crystal  symmetry  theory  average volume per atom [Å³ per atom]  experiment
Cs2AgTaS4  Fddd  HSEsol  31.5  volume 32.40 Å³/atom (diffraction)